First-principles data

When Co2MnFeS4 [I-4, tetragonal] is calculated with HSE, the theoretical direct band gap is 2.54 eV. Experiment gives NaBiS2 (alloy, Fm-3m) a band gap of 1.4 eV (nanostructure, optical absorption). When NaBiS2 [Fdd2, orthorhombic] is calculated with HSE06 with spin-orbit coupling, the theoretical energy gap is 1.09 eV.